Relaxed structures from a DFT study of interstitial Cu in In2O3 (Ia-3)

They can include metastable forms and reference structures, such as a clean host or a free molecule. Learned potentials proposed many of the starting structures, and made any amorphous part.

A periodic cell (CuIn64O96, charge +3, atomic moments summing to 1.9 μB), relaxed in r2SCAN:
161
Lattice="-10.1568 -10.1568 0 -10.1568 0 -10.1568 0 -10.1568 -10.1568" pbc="T T T"
O -11.731 -11.54 -19.199
O -16.547 -16.163 -18.892
O -14.119 -13.658 -18.929
In -12.999 -15.43 -17.803
Cu -12.698 -12.694 -17.777
In -12.391 -9.961 -17.747
In -15.431 -12.723 -17.469
In -10.125 -7.609 -17.424
O -13.852 -11.272 -16.811
O -8.846 -9.231 -16.656
O -16.221 -18.88 -16.576
O -14.268 -16.67 -16.578
O -16.553 -14.305 -16.644
O -11.275 -11.734 -16.621
O -13.661 -13.851 -16.352
O -18.875 -16.587 -16.201
O -11.566 -8.84 -16.165
In -12.671 -17.459 -15.211
In -15.239 -15.274 -15.235
In -17.784 -13.046 -15.203
In -10.156 -10.152 -15.195
In -7.62 -7.974 -15.225
In -10.151 -5.085 -15.229
In -12.724 -12.393 -15.04
O -13.822 -18.967 -14.269
O -16.659 -16.581 -14.27
O -8.758 -11.507 -14.278
O -13.813 -8.844 -14.307
O -11.57 -13.926 -14.23
O -11.124 -16.669 -13.886
O -16.163 -13.814 -13.924
O -14.305 -11.565 -13.918
O -9.192 -8.731 -13.89
O -11.122 -6.518 -13.884
O -13.884 -16.191 -13.837
O -18.962 -14.268 -13.796
O -8.807 -14.267 -13.801
O -11.499 -11.124 -13.8
O -6.422 -9.193 -13.814
In -15.243 -17.777 -13.042
In -10.132 -12.721 -13.01
In -12.353 -15.252 -12.669
In -17.418 -15.245 -12.699
In -13.047 -10.125 -12.686
In -7.964 -10.148 -12.693
In -2.883 -10.139 -12.724
In -12.345 -5.11 -12.705
In -10.149 -17.772 -12.35
In -5.104 -12.672 -12.381
In -15.244 -12.701 -12.342
In -10.147 -7.615 -12.34
O -11.507 -19.358 -11.556
O -8.814 -16.199 -11.578
O -13.895 -14.257 -11.59
O -16.585 -11.122 -11.597
O -6.428 -11.124 -11.59
O -11.497 -9.171 -11.59
O -8.811 -6.043 -11.582
O -11.127 -13.812 -11.482
O -19.384 -11.578 -11.469
O -9.192 -11.569 -11.503
O -14.271 -8.717 -11.507
O -4.112 -8.723 -11.506
O -6.042 -6.499 -11.501
O -11.087 -3.669 -11.474
O -13.817 -11.488 -11.153
O -3.665 -11.467 -11.162
O -11.571 -16.582 -11.123
O -16.669 -13.896 -11.142
O -6.479 -13.885 -11.113
O -8.737 -8.812 -11.12
O -11.579 -6.389 -11.083
In -12.669 -2.844 -10.353
In -10.153 -20.274 -10.159
In -7.616 -17.419 -10.167
In -15.229 -15.226 -10.159
In -12.696 -13.03 -10.153
In -7.645 -12.352 -10.174
In -17.764 -12.345 -10.189
In -15.24 -10.151 -10.162
In -10.166 -10.154 -10.151
In -5.099 -10.136 -10.177
In -12.691 -7.971 -10.165
In -2.564 -7.933 -10.181
In -7.615 -7.271 -10.165
In -10.117 -5.078 -10.161
In -10.155 -15.231 -10.148
O -8.723 -13.895 -9.179
O -11.592 -11.49 -9.187
O -16.674 -8.806 -9.192
O -6.511 -8.807 -9.19
O -13.827 -6.395 -9.227
O -3.653 -6.403 -9.186
O -8.721 -3.735 -9.189
O -9.172 -16.669 -8.817
O -14.265 -13.799 -8.824
O -16.23 -11.575 -8.826
O -6.083 -11.571 -8.847
O -11.135 -8.724 -8.816
O -0.966 -8.722 -8.816
O -9.2 -6.476 -8.807
O -11.488 -14.267 -8.72
O -8.831 -11.127 -8.732
O -13.904 -9.16 -8.738
O -3.768 -9.151 -8.742
O -6.425 -6.043 -8.744
O -8.839 -0.93 -8.749
O -11.541 -3.961 -8.581
In -10.16 -12.697 -7.951
In -15.267 -7.627 -7.968
In -5.096 -7.589 -7.961
In -9.961 -2.511 -7.921
In -7.972 -15.244 -7.623
In -12.362 -10.16 -7.618
In -17.42 -10.148 -7.613
In -7.302 -10.131 -7.642
In -7.933 -5.103 -7.592
In -2.873 -5.074 -7.616
In -10.139 -7.645 -7.275
In -5.075 -2.54 -7.284
O -13.903 -11.127 -6.515
O -8.81 -9.19 -6.492
O -11.466 -6.083 -6.493
O -1.331 -6.075 -6.496
O -6.404 -4.109 -6.502
O -9.161 -13.818 -6.409
O -11.125 -11.593 -6.41
O -6.034 -8.758 -6.428
O -4.101 -6.51 -6.418
O -9.153 -3.664 -6.387
O -6.512 -1.341 -6.057
O -6.514 -11.498 -6.045
O -11.581 -8.832 -6.048
O -8.723 -6.428 -6.046
O -3.643 -3.746 -6.047
In -12.694 -12.362 -5.082
In -10.161 -10.165 -5.076
In -5.118 -10.154 -5.074
In -7.62 -7.963 -5.07
In -2.545 -7.263 -5.07
In -10.135 -5.1 -5.057
In -5.07 -5.08 -5.083
In -7.591 -2.882 -5.061
In -5.081 -0.006 -5.087
O -8.721 -11.495 -4.094
O -6.498 -6.422 -4.115
O -1.417 -3.747 -4.082
O -4.108 -1.424 -3.753
O -6.423 -9.19 -3.653
O -9.193 -8.735 -3.735
O -6.045 -3.666 -3.732
O -11.496 -11.134 -3.646
O -3.738 -6.063 -3.644
In -10.148 -12.69 -2.894
In -5.088 -7.619 -2.895
In -7.973 -10.147 -2.537
In -7.272 -5.087 -2.542
O -3.737 -4.111 -1.435
O -6.045 -6.504 -1.346
O -8.732 -8.811 -0.966
In -5.081 -5.083 -0.041

A periodic cell (CuIn32O48, charge +3, atomic moments summing to 1.9 μB), relaxed in r2SCAN with forces of up to 0.20 eV/Å left:
81
Lattice="0 0 -10.1568 0 10.1568 0 10.1568 0 0" pbc="T T T"
In 2.594 2.854 -10.155
In 0.01 5.075 -10.15
In 7.614 2.18 -10.112
In 5.137 5.088 -10.118
In 7.645 7.279 -10.141
In 2.576 7.993 -10.137
In 0.027 10.133 -10.115
In 5.124 10.146 -10.132
O 3.684 1.334 -9.19
O 6.529 3.739 -9.174
O 1.45 6.406 -9.236
O 8.749 8.816 -9.178
O 9.223 1.43 -8.804
O 1.024 3.664 -8.801
O 6.079 6.519 -8.804
O 4.147 8.726 -8.806
O 6.45 0.966 -8.712
O 3.761 4.104 -8.733
O 8.847 6.034 -8.714
O 1.373 9.185 -8.723
In 5.118 2.536 -7.979
In 0.018 7.643 -8.01
In 2.252 5.12 -7.651
In 7.248 5.094 -7.633
In 2.933 10.126 -7.64
In 7.99 10.154 -7.611
In 0.014 2.526 -7.275
In 5.117 7.625 -7.267
O 1.39 0.983 -6.511
O 4.206 1.371 -6.459
O 8.783 4.083 -6.543
O 3.763 6.037 -6.479
O 1.027 6.551 -6.474
O 6.452 9.193 -6.504
O 6.023 3.664 -6.396
O 9.234 8.723 -6.409
O 8.78 1.349 -6.024
O 6.547 6.423 -6.023
O 3.682 8.818 -6.034
O 1.368 3.767 -5.873
In 9.906 5.359 -5.347
In 2.696 2.076 -5.2
In 0.037 0.002 -5.091
In 7.603 2.856 -5.112
In 5.112 5.104 -5.065
In 2.587 7.289 -5.089
In 7.625 8.023 -5.081
In 5.133 10.131 -5.072
O 6.52 1.35 -4.092
O 3.495 3.761 -4.068
O 8.715 6.486 -4.07
O 1.447 8.806 -4.077
O 9.367 3.74 -3.75
Cu 1.261 3.853 -3.816
O 3.768 0.974 -3.664
O 1.025 1.608 -3.743
O 6.464 4.088 -3.653
O 1.349 5.907 -3.727
O 4.136 6.525 -3.711
O 6.082 8.738 -3.726
O 8.861 9.247 -3.65
In 5.101 2.521 -2.844
In 10.148 7.665 -2.845
In 2.254 0.011 -2.508
In 7.982 5.101 -2.51
In 7.274 10.15 -2.524
In 3.05 5.22 -2.399
In 5.143 7.657 -2.166
In 10.045 2.4 -2.063
O 1.35 4.076 -1.645
O 8.79 0.898 -1.352
O 6.45 6.045 -1.417
O 3.777 9.206 -1.416
O 6.064 1.43 -1.321
O 4.139 3.679 -1.327
O 9.234 6.49 -1.337
O 1.006 8.749 -1.336
O 1.433 1.345 -0.956
O 8.75 3.72 -0.968
O 6.544 8.818 -0.952
O 3.745 6.477 -0.89

A periodic cell (CuIn64O96, charge +3, atomic moments summing to 1.9 μB), relaxed in r2SCAN:
161
Lattice="-10.1568 -10.1568 0 -10.1568 0 -10.1568 0 -10.1568 -10.1568" pbc="T T T"
In -15.211 -15.23 -20.291
In -10.162 -10.181 -20.291
O -11.606 -11.486 -19.349
O -14.269 -13.785 -18.988
O -16.587 -16.207 -18.91
In -13.098 -15.22 -17.817
In -12.362 -10.144 -17.778
In -10.162 -7.609 -17.457
In -15.249 -12.693 -17.442
O -16.578 -14.253 -16.678
O -13.908 -11.123 -16.687
O -8.828 -9.187 -16.672
O -16.219 -18.89 -16.589
O -14.295 -16.653 -16.587
O -11.129 -11.597 -16.58
O -18.901 -16.568 -16.249
O -13.797 -13.892 -16.209
O -11.596 -8.816 -16.219
In -10.441 -14.952 -15.525
In -15.249 -20.309 -15.251
In -12.737 -17.448 -15.278
In -12.737 -12.294 -15.251
In -10.165 -10.154 -15.253
In -7.624 -7.949 -15.254
In -15.239 -15.219 -15.246
In -17.783 -13.018 -15.244
In -15.213 -10.178 -15.243
O -13.82 -18.969 -14.275
O -16.646 -16.566 -14.276
O -11.634 -13.828 -14.252
O -8.756 -11.583 -14.253
O -13.83 -8.804 -14.266
O -10.949 -16.559 -13.92
O -8.84 -14.437 -13.908
O -16.205 -13.803 -13.91
O -14.272 -11.566 -13.893
O -9.195 -8.746 -13.907
O -11.163 -6.491 -13.906
O -13.808 -16.221 -13.838
O -18.98 -14.227 -13.825
O -11.506 -11.098 -13.819
O -6.432 -9.185 -13.827
In -15.248 -17.773 -13.048
In -10.196 -12.657 -13.026
In -17.444 -15.221 -12.705
In -12.352 -15.214 -12.685
In -2.918 -10.166 -12.715
In -13.045 -10.139 -12.691
In -7.967 -10.143 -12.7
In -12.373 -5.072 -12.707
In -15.24 -12.69 -12.362
In -10.172 -7.611 -12.368
In -5.053 -12.653 -12.345
In -10.293 -17.901 -12.23
O -8.839 -16.234 -11.836
O -13.89 -14.257 -11.591
O -16.569 -11.108 -11.593
O -6.43 -11.116 -11.593
O -11.508 -9.172 -11.584
O -8.826 -6.04 -11.569
O -11.554 -19.416 -11.537
O -11.112 -13.827 -11.518
O -19.343 -11.561 -11.511
O -9.195 -11.57 -11.504
O -14.284 -8.723 -11.492
O -4.12 -8.722 -11.509
O -6.05 -6.489 -11.514
O -11.137 -3.64 -11.501
O -11.601 -16.595 -11.143
O -16.66 -13.884 -11.144
O -6.457 -13.839 -11.056
O -13.811 -11.494 -11.137
O -3.657 -11.486 -11.127
O -8.747 -8.802 -11.131
O -11.591 -6.407 -11.13
In -7.601 -17.454 -10.175
In -15.24 -15.222 -10.174
In -10.171 -15.229 -10.175
In -12.711 -13.028 -10.155
In -17.767 -12.348 -10.177
In -7.635 -12.317 -10.15
In -15.226 -10.165 -10.151
In -10.17 -10.142 -10.164
In -5.09 -10.145 -10.169
In -12.702 -7.955 -10.163
In -7.62 -7.267 -10.171
In -10.172 -5.071 -10.161
In -12.698 -2.874 -10.172
In -2.583 -7.97 -10.134
O -8.74 -13.903 -9.231
O -11.585 -11.495 -9.2
O -16.667 -8.824 -9.207
O -6.513 -8.804 -9.199
O -13.823 -6.423 -9.195
O -3.654 -6.4 -9.194
O -8.738 -3.729 -9.218
O -9.186 -16.664 -8.916
O -11.505 -14.268 -8.755
O -14.275 -13.806 -8.822
O -16.212 -11.582 -8.823
O -6.048 -11.577 -8.83
O -11.134 -8.725 -8.814
O -0.971 -8.719 -8.832
O -8.834 -11.121 -8.734
O -13.898 -9.178 -8.735
O -3.75 -9.187 -8.736
O -9.171 -6.477 -8.728
O -6.423 -6.039 -8.745
O -11.499 -4.107 -8.718
O -8.811 -0.965 -8.748
In -10.169 -12.696 -7.975
In -15.252 -7.625 -7.968
In -5.071 -7.599 -7.996
In -10.17 -2.499 -8.021
In -7.266 -10.178 -7.661
In -7.944 -5.037 -7.659
In -7.958 -15.22 -7.643
In -17.437 -10.153 -7.626
In -12.363 -10.161 -7.635
In -2.893 -5.066 -7.62
In -10.178 -7.631 -7.275
In -5.074 -2.525 -7.288
O -11.567 -6.067 -6.56
O -13.897 -11.116 -6.511
O -8.799 -9.17 -6.523
O -5.982 -8.773 -6.473
O -1.355 -6.048 -6.52
O -6.437 -4.124 -6.489
O -9.168 -3.599 -6.488
O -9.189 -13.798 -6.437
O -11.123 -11.562 -6.43
O -4.147 -6.494 -6.412
O -6.518 -11.483 -6.052
O -6.509 -1.346 -6.06
O -11.567 -8.799 -6.036
O -3.674 -3.729 -6.047
O -8.836 -6.392 -5.862
In -7.499 -8.079 -5.21
In -10.172 -15.22 -5.097
In -12.695 -12.342 -5.094
In -10.162 -10.142 -5.093
In -2.559 -7.277 -5.096
In -5.093 -5.066 -5.085
In -7.602 -2.883 -5.102
O -8.727 -11.406 -4.11
O -6.735 -6.395 -4.081
O -1.436 -3.723 -4.112
O -9.162 -8.501 -3.758
Cu -8.927 -6.303 -3.835
O -4.113 -1.424 -3.758
O -11.489 -11.087 -3.664
O -6.42 -9.177 -3.676
O -3.827 -6.049 -3.651
O -6.061 -3.633 -3.722
In -10.171 -12.675 -2.881
In -5.094 -7.632 -2.864
In -7.941 -10.14 -2.526
In -7.145 -4.943 -2.418
O -3.751 -4.108 -1.441
O -6.056 -6.483 -1.34
O -8.754 -8.816 -0.978

A periodic cell (CuIn32O48, charge +2, atomic moments summing to 0.9 μB), relaxed in r2SCAN with forces of up to 0.18 eV/Å left:
81
Lattice="0 0 -10.1568 0 10.1568 0 10.1568 0 0" pbc="T T T"
In 7.6 7.317 -10.156
O 3.669 1.368 -9.19
O 6.464 3.729 -9.217
O 8.755 8.822 -9.194
O 1.398 6.505 -9.124
O 9.197 1.427 -8.829
O 0.99 3.717 -8.792
O 6.041 6.539 -8.83
O 4.131 8.759 -8.806
O 1.417 9.339 -8.798
O 6.433 0.98 -8.732
O 3.768 4.127 -8.731
O 8.787 5.964 -8.677
In 5.081 2.521 -7.968
In 0.133 7.918 -8.006
In 2.943 0.046 -7.605
In 7.952 0.035 -7.608
In 7.059 5.048 -7.647
In 2.298 5.097 -7.621
In 0.048 2.487 -7.305
In 5.094 7.662 -7.263
Cu 9.729 5.578 -7.107
O 8.763 4.087 -6.613
O 1.369 0.983 -6.489
O 3.736 6.092 -6.462
O 6.455 9.189 -6.486
O 4.136 1.442 -6.404
O 6.015 3.64 -6.392
O 0.97 6.552 -6.386
O 9.227 8.784 -6.421
O 8.751 1.397 -6.048
O 1.394 3.779 -6.021
O 6.509 6.418 -6.043
O 3.672 8.844 -6.04
In 5.105 0.003 -5.063
In 2.572 2.196 -5.066
In 7.577 2.867 -5.063
In 7.651 7.947 -5.072
In 0.007 0.046 -5.044
In 5.082 5.098 -5.039
In 2.609 7.342 -5.004
In 0.172 4.942 -4.709
O 6.506 1.34 -4.101
O 3.641 3.761 -4.103
O 8.801 6.378 -4.088
O 1.428 8.846 -4.098
O 3.755 0.977 -3.654
O 0.984 1.469 -3.731
O 9.136 3.589 -3.703
O 4.147 6.519 -3.707
O 6.076 8.723 -3.739
O 8.821 9.189 -3.66
O 6.419 4.116 -3.642
O 1.421 6.126 -3.567
In 5.078 2.535 -2.873
In 10.155 7.668 -2.851
In 2.219 0.028 -2.535
In 7.276 0.008 -2.543
In 2.949 5.094 -2.497
In 7.933 5.082 -2.5
In 0.009 2.527 -2.156
In 5.098 7.652 -2.182
O 8.813 0.983 -1.437
O 1.356 4.132 -1.441
O 6.424 6.074 -1.411
O 3.758 9.213 -1.43
O 6.06 1.438 -1.342
O 4.122 3.658 -1.334
O 9.18 6.534 -1.295
O 0.984 8.755 -1.33
O 1.445 1.37 -0.97
O 6.516 8.845 -0.961
O 8.754 3.76 -0.95
O 3.661 6.444 -0.939
In 0 0.046 -0.049
In 5.09 0.027 -0.005
In 7.619 2.208 -0.009
In 2.559 2.895 -0.002
In 0.047 5.111 -0.042
In 5.079 5.092 -0.024
In 2.579 8.008 -0.012

A periodic cell (CuIn64O96, charge +2, atomic moments summing to 0.9 μB), relaxed in r2SCAN with forces of up to 0.13 eV/Å left:
161
Lattice="-10.1568 -10.1568 0 -10.1568 0 -10.1568 0 -10.1568 -10.1568" pbc="T T T"
O -11.567 -11.517 -19.355
O -14.284 -13.789 -18.994
O -16.585 -16.197 -18.89
In -13.277 -15.286 -17.81
In -12.37 -10.139 -17.764
In -15.253 -12.683 -17.421
In -10.158 -7.618 -17.435
O -16.576 -14.264 -16.659
O -13.873 -11.155 -16.657
O -8.819 -9.199 -16.661
O -16.206 -18.884 -16.568
O -14.319 -16.695 -16.559
O -11.103 -11.574 -16.588
O -18.896 -16.576 -16.207
O -13.82 -13.922 -16.205
O -11.582 -8.818 -16.205
In -12.757 -17.463 -15.234
In -15.273 -15.235 -15.211
In -17.789 -13.034 -15.229
In -12.678 -12.397 -15.243
In -15.218 -10.172 -15.232
In -5.085 -10.156 -15.226
In -10.16 -10.14 -15.221
In -7.631 -7.958 -15.232
In -10.163 -5.078 -15.224
In -9.99 -15.389 -14.866
O -13.83 -18.979 -14.255
O -11.52 -13.959 -14.275
O -8.735 -11.495 -14.261
O -13.802 -8.827 -14.27
O -16.679 -16.578 -14.249
O -11.192 -16.749 -13.879
O -16.222 -13.807 -13.885
O -14.247 -11.614 -13.906
O -9.195 -8.731 -13.886
O -11.132 -6.501 -13.881
O -13.907 -16.207 -13.817
O -18.986 -14.257 -13.792
O -11.506 -11.155 -13.834
O -6.43 -9.188 -13.81
O -8.737 -14.204 -13.735
In -15.258 -17.779 -13.027
In -10.171 -12.666 -13.015
In -17.441 -15.23 -12.689
In -12.394 -15.242 -12.675
In -13.04 -10.171 -12.703
In -2.896 -10.154 -12.694
In -7.962 -10.146 -12.684
In -12.36 -5.086 -12.683
In -15.238 -12.698 -12.357
In -10.159 -17.799 -12.323
In -5.073 -12.678 -12.339
In -10.166 -7.622 -12.347
O -11.516 -19.336 -11.587
O -8.828 -16.195 -11.615
O -13.909 -14.265 -11.579
O -16.57 -11.125 -11.595
O -6.424 -11.122 -11.574
O -11.5 -9.199 -11.59
O -8.813 -6.049 -11.566
O -11.142 -13.812 -11.509
O -19.349 -11.58 -11.494
O -9.187 -11.575 -11.49
O -14.261 -8.742 -11.504
O -4.119 -8.726 -11.491
O -6.052 -6.497 -11.489
O -11.134 -3.642 -11.441
O -11.585 -16.574 -11.133
O -16.674 -13.901 -11.109
O -6.5 -13.883 -11.119
O -13.811 -11.505 -11.132
O -3.654 -11.482 -11.113
O -8.74 -8.809 -11.114
O -11.577 -6.415 -11.106
In -7.63 -17.427 -10.157
In -15.227 -15.237 -10.155
In -10.161 -15.226 -10.16
In -5.105 -15.235 -10.18
In -17.749 -12.334 -10.183
In -15.226 -10.162 -10.165
In -10.162 -10.165 -10.156
In -5.091 -10.146 -10.154
In -12.699 -7.972 -10.168
In -2.552 -7.954 -10.154
In -7.609 -7.283 -10.158
In -10.129 -5.074 -10.189
In -12.72 -2.863 -10.164
In -12.699 -13.035 -10.149
In -7.622 -12.348 -10.144
O -8.738 -13.891 -9.186
O -11.586 -11.497 -9.18
O -16.66 -8.816 -9.208
O -6.504 -8.806 -9.174
O -13.869 -6.445 -9.226
O -3.652 -6.419 -9.18
O -8.77 -3.674 -9.128
O -9.198 -16.661 -8.828
O -14.271 -13.813 -8.812
O -16.205 -11.579 -8.813
O -6.046 -11.576 -8.811
O -11.126 -8.737 -8.825
O -0.976 -8.746 -8.82
O -9.175 -6.459 -8.777
O -8.754 -0.847 -8.809
O -11.498 -14.262 -8.73
O -8.819 -11.119 -8.721
O -13.894 -9.19 -8.734
O -3.741 -9.192 -8.728
O -6.403 -6.053 -8.73
O -11.544 -4.225 -8.672
In -15.267 -7.646 -7.983
In -10.036 -2.272 -8.01
In -10.161 -12.692 -7.95
In -5.064 -7.624 -7.947
In -7.972 -15.232 -7.615
In -12.363 -10.16 -7.619
In -7.269 -10.16 -7.615
In -17.396 -10.123 -7.612
In -7.874 -5.078 -7.621
In -2.876 -5.075 -7.612
In -10.129 -7.684 -7.3
In -5.064 -2.528 -7.278
Cu -10.601 -4.614 -7.105
O -11.579 -6.101 -6.636
O -13.897 -11.118 -6.493
O -8.804 -9.177 -6.491
O -1.342 -6.05 -6.495
O -6.437 -4.085 -6.468
O -9.195 -13.809 -6.408
O -11.128 -11.561 -6.408
O -6.039 -8.739 -6.414
O -4.111 -6.496 -6.411
O -9.198 -3.628 -6.396
O -6.503 -1.335 -6.054
O -6.505 -11.495 -6.037
O -11.586 -8.782 -6.049
O -8.78 -6.394 -6.017
O -3.655 -3.73 -6.044
In -12.696 -12.348 -5.067
In -10.165 -10.146 -5.063
In -7.594 -7.979 -5.072
In -2.538 -7.274 -5.074
In -5.059 -5.077 -5.067
In -7.554 -2.837 -5.015
O -8.741 -11.486 -4.106
O -6.516 -6.412 -4.119
O -1.432 -3.732 -4.076
O -6.408 -9.195 -3.656
O -9.185 -8.707 -3.743
O -6.014 -3.658 -3.72
O -4.115 -1.42 -3.73
O -11.502 -11.115 -3.642
O -3.744 -6.056 -3.64
In -10.166 -12.688 -2.872
In -5.071 -7.633 -2.887
In -7.953 -10.158 -2.551
In -7.218 -5.088 -2.505
O -3.735 -4.103 -1.415
O -6.048 -6.523 -1.341
O -8.724 -8.812 -0.987
In -10.17 -10.121 -0.05

A periodic cell (CuIn32O48, charge +3, net moment 2 μB), relaxed in HSE06:
81
Lattice="0 0 -10.1568 0 10.1568 0 10.1568 0 0" pbc="T T T"
In 2.599 2.856 -10.153
In 0.01 5.085 -10.151
In 7.615 2.18 -10.109
In 5.145 5.086 -10.121
In 7.643 7.279 -10.144
In 2.576 7.99 -10.144
In 0.026 10.135 -10.109
In 5.12 10.148 -10.136
O 3.688 1.336 -9.183
O 6.526 3.736 -9.168
O 1.447 6.411 -9.238
O 8.753 8.816 -9.176
O 9.223 1.43 -8.794
O 1.027 3.673 -8.793
O 6.079 6.515 -8.803
O 4.141 8.73 -8.805
O 6.452 0.969 -8.717
O 3.761 4.104 -8.74
O 8.844 6.044 -8.724
O 1.376 9.18 -8.729
In 5.114 2.535 -7.976
In 0.015 7.649 -8.008
In 2.252 5.129 -7.667
In 7.989 0 -7.612
In 7.247 5.097 -7.636
In 2.931 10.122 -7.639
In 0.015 2.529 -7.261
In 5.112 7.627 -7.268
O 1.391 0.977 -6.498
O 4.198 1.368 -6.456
O 8.772 4.092 -6.534
O 3.752 6.039 -6.478
O 1.02 6.543 -6.486
O 6.452 9.19 -6.501
O 6.022 3.664 -6.399
O 9.226 8.737 -6.411
O 8.777 1.359 -6.026
O 6.532 6.424 -6.031
O 3.683 8.809 -6.034
O 1.35 3.753 -5.838
In 9.906 5.362 -5.354
In 2.692 2.06 -5.187
In 0.028 0.008 -5.086
In 7.59 2.858 -5.117
In 5.105 5.099 -5.072
In 2.585 7.276 -5.086
In 7.62 8.021 -5.084
In 5.132 10.125 -5.072
O 6.513 1.351 -4.092
O 3.459 3.748 -4.06
O 8.726 6.495 -4.082
O 1.438 8.797 -4.073
Cu 1.264 3.853 -3.824
O 3.769 0.963 -3.665
O 1.033 1.649 -3.731
O 9.409 3.761 -3.738
O 6.472 4.085 -3.661
O 1.362 5.863 -3.747
O 4.139 6.511 -3.709
O 6.087 8.742 -3.723
O 8.856 9.245 -3.651
In 5.101 2.516 -2.846
In 10.142 7.676 -2.847
In 2.252 0.011 -2.505
In 7.995 5.099 -2.516
In 7.278 10.156 -2.523
In 3.062 5.205 -2.403
In 5.146 7.655 -2.167
In 10.064 2.411 -2.044
O 1.364 4.072 -1.677
O 8.797 0.909 -1.351
O 6.461 6.046 -1.417
O 3.773 9.199 -1.412
O 6.071 1.425 -1.324
O 4.15 3.677 -1.325
O 9.23 6.491 -1.347
O 1.006 8.757 -1.338
O 8.762 3.719 -0.962
O 6.538 8.817 -0.957
O 1.435 1.343 -0.945
O 3.748 6.471 -0.898

A periodic cell (CuIn32O48, charge +3, net moment 2 μB), relaxed in DD-RSH-CAM with forces of up to 0.15 eV/Å left:
81
Lattice="0 0 -10.1568 0 10.1568 0 10.1568 0 0" pbc="T T T"
In 0.036 0 -10.096
In 7.63 2.183 -10.114
In 2.604 2.857 -10.133
In 0 5.092 -10.144
In 5.156 5.086 -10.118
In 7.649 7.286 -10.145
In 2.574 7.989 -10.147
In 5.127 10.152 -10.146
O 3.712 1.343 -9.185
O 6.53 3.734 -9.172
O 1.44 6.42 -9.204
O 8.771 8.816 -9.171
O 9.229 1.431 -8.784
O 1.03 3.69 -8.81
O 6.092 6.511 -8.81
O 4.148 8.741 -8.816
O 6.466 0.974 -8.73
O 3.76 4.107 -8.74
O 8.846 6.057 -8.718
O 1.388 9.172 -8.729
In 5.122 2.535 -7.979
In 0.023 7.647 -7.985
In 2.94 10.145 -7.662
In 8.005 0.007 -7.613
In 2.246 5.111 -7.645
In 7.247 5.098 -7.642
In 0.027 2.531 -7.253
In 5.141 7.645 -7.294
O 1.398 0.959 -6.504
O 4.195 1.38 -6.459
O 8.748 4.087 -6.543
O 3.748 6.065 -6.49
O 6.474 9.196 -6.497
O 6.014 3.677 -6.411
O 1.026 6.516 -6.402
O 9.227 8.739 -6.413
O 3.731 8.849 -6.078
O 8.785 1.368 -6.026
O 6.511 6.434 -6.045
O 1.326 3.727 -5.857
In 9.875 5.309 -5.325
In 2.676 2.014 -5.176
In 2.64 7.368 -5.151
In 7.581 2.86 -5.126
In 5.093 5.1 -5.091
In 7.615 8.011 -5.085
In 0.025 10.15 -5.082
In 5.156 10.15 -5.083
O 6.514 1.36 -4.092
O 8.715 6.494 -4.084
O 1.431 8.714 -4.088
O 3.44 3.736 -4.049
Cu 1.301 3.802 -3.853
O 9.417 3.762 -3.751
O 3.777 0.953 -3.673
O 1.01 1.405 -3.706
O 6.452 4.09 -3.678
O 4.08 6.509 -3.733
O 6.076 8.743 -3.727
O 8.827 9.241 -3.654
O 1.267 6.013 -3.494
In 5.098 2.51 -2.857
In 10.089 7.726 -2.809
In 2.236 0.003 -2.51
In 7.271 0.003 -2.519
In 8 5.082 -2.524
In 3.115 5.173 -2.388
In 5.137 7.657 -2.173
In 10.072 2.402 -2.083
O 1.368 4.111 -1.778
O 6.462 6.046 -1.423
O 3.759 9.194 -1.407
O 8.797 0.921 -1.347
O 6.077 1.417 -1.337
O 4.162 3.661 -1.309
O 9.213 6.487 -1.338
O 0.994 8.794 -1.333
O 8.788 3.715 -0.968
O 6.53 8.81 -0.964
O 1.429 1.39 -0.931
O 3.765 6.472 -0.9

A periodic cell (CuIn32O48, charge +3, net moment 2 μB), relaxed in HSE06 with forces of up to 0.18 eV/Å left:
81
Lattice="0 0 -10.1568 0 10.1568 0 10.1568 0 0" pbc="T T T"
In 7.628 2.183 -10.111
In 2.608 2.845 -10.141
In 0.002 5.082 -10.15
In 5.155 5.083 -10.114
In 7.648 7.278 -10.145
In 2.575 7.997 -10.144
In 0.032 10.147 -10.112
In 5.125 10.146 -10.13
O 3.696 1.332 -9.173
O 6.532 3.733 -9.164
O 1.447 6.409 -9.25
O 8.756 8.819 -9.181
O 9.223 1.43 -8.794
O 1.028 3.672 -8.807
O 6.08 6.518 -8.801
O 4.141 8.732 -8.801
O 6.455 0.971 -8.712
O 3.762 4.103 -8.737
O 8.843 6.045 -8.723
O 1.377 9.183 -8.728
In 5.112 2.529 -7.966
In 0.016 7.653 -8.012
In 2.249 5.126 -7.669
In 7.991 -0.001 -7.609
In 7.243 5.099 -7.637
In 2.928 10.128 -7.631
In 0.015 2.528 -7.262
In 5.114 7.632 -7.266
O 1.381 0.98 -6.507
O 8.758 4.081 -6.544
O 3.75 6.041 -6.479
O 1.016 6.537 -6.497
O 6.448 9.196 -6.497
O 4.179 1.381 -6.438
O 6.009 3.667 -6.396
O 9.223 8.734 -6.412
O 8.773 1.357 -6.024
O 6.532 6.427 -6.032
O 3.682 8.813 -6.031
O 1.333 3.763 -5.836
In 9.888 5.36 -5.372
In 2.654 2.057 -5.161
In 7.58 2.852 -5.125
In 5.106 5.106 -5.072
In 2.588 7.274 -5.094
In 7.615 8.022 -5.081
In 5.126 10.136 -5.067
In 0.026 10.152 -5.079
O 6.519 1.349 -4.087
O 3.397 3.774 -4.053
O 8.717 6.489 -4.087
O 1.438 8.757 -4.078
Cu 1.288 3.945 -3.823
O 3.776 0.982 -3.652
O 1.014 1.498 -3.725
O 9.436 3.781 -3.743
O 6.46 4.077 -3.661
O 1.366 5.914 -3.741
O 4.153 6.509 -3.707
O 6.081 8.748 -3.722
O 8.847 9.228 -3.646
In 5.11 2.506 -2.833
In 10.139 7.671 -2.844
In 2.243 0.005 -2.512
In 8.003 5.089 -2.522
In 7.284 10.153 -2.519
In 3.094 5.211 -2.387
In 5.152 7.659 -2.166
In 10.08 2.403 -2.088
O 1.37 4.084 -1.746
O 8.805 0.915 -1.359
O 6.469 6.04 -1.417
O 3.772 9.202 -1.412
O 6.08 1.42 -1.316
O 4.156 3.67 -1.317
O 9.233 6.485 -1.349
O 1.003 8.763 -1.337
O 8.779 3.713 -0.972
O 6.542 8.815 -0.953
O 1.439 1.363 -0.939
O 3.764 6.478 -0.884
